DFT results

* CeCuOS (space group No. 129): MACE-MPA-0 (machine-learned potential) volume 16.4 Å³ per atom; vs measured: volume 16.06 Å³/atom (diffraction)
* Cu3C (space group R-3c): r2SCAN density of states within about 0.4 eV of the Fermi level 0.480 states/eV per atom
* SnPbSb₂O₄ICl (space group No. 8), 2 + 2 superlattice: HSE06 calculated band gap 2.69 eV
* tin selenide (SnSe₂) (space group No. 122): DD-PBE0 onset of strong absorption (10 per μm) 2.693 eV, reflectance at 589 nm 24.06 %, refractive index at 589 nm 2.925, extinction coefficient at 589 nm 0.013, refractive index at 193 nm 1.834, extinction coefficient at 193 nm 1.648; vs measured: SnSe2 (P-3m1): refractive index 2.88 (along c)